formula  space group  case  measured  functional  remark  V/N [Å3/atom]
ZrNbMoRu  F-43m, No. 216  -  -  TM  -  16.8
HgTl2PbBr4  C2/m, No. 12  -  -  BEEF-vdW  -  40.2
MgSnN2  I-42d, No. 122  -  -  DFT-PBEsol  -  14.0
NSe  C2/c, No. 15  -  -  rVV10  -  18.7
rhombohedral Al4C3  -  -1% uniaxial strain along [1-100]  unstrained Al4C3 (R-3m): volume = 11.42 Å³/atom (diffraction)  DFT-r2SCAN  -  11.4
Rh  P63/mmc  -  Rh (Fm-3m): volume = 13.75 Å³/atom (diffraction)  DFT (LDA)  -  13.3
Cd4SnSe5  I4/mmm, No. 139  +1% uniaxial strain along [110]  -  DFT (LDA)  -  22.7
ScAl3N4  Pm, No. 6  +1% biaxial strain in the (100) plane  -  DFT-PBEsol  -  11.4
RbAuS  P-6m2  -  RbAuS (Cmcm): volume = 29.63 Å³/atom (diffraction)  MACE-MPA-0 (machine-learned potential)  -  28.6
Ir2Rh2Cu  Cm  at 5 GPa  -  DFT-PBEsol  -  13.1
HfSi  Cmcm, No. 63  -  HfSi (Pnma): volume = 16.97 Å³/atom (diffraction)  DFT-r2SCAN  -  16.8
Sn5Ge4Si  Imm2  at 6 GPa  -  SG4  -  25.5
MgMnPt2  Pmmm, No. 47  +2.25% uniaxial strain along [110]  -  PET-OMat-S (machine-learned potential)  -  15.5
Ga4N2PAs  I-4, No. 82  -  -  PET-OMat-S (machine-learned potential)  -  16.3
Ba3La  Fm-3m, No. 225  -  -  rMS-RPBEl  -  56.8
Tl7InS4  P3m1  -  -  DFT-PBEsol  doubtful: it relaxed to a cell whose proportions differ from the given one's by over 8%  28.4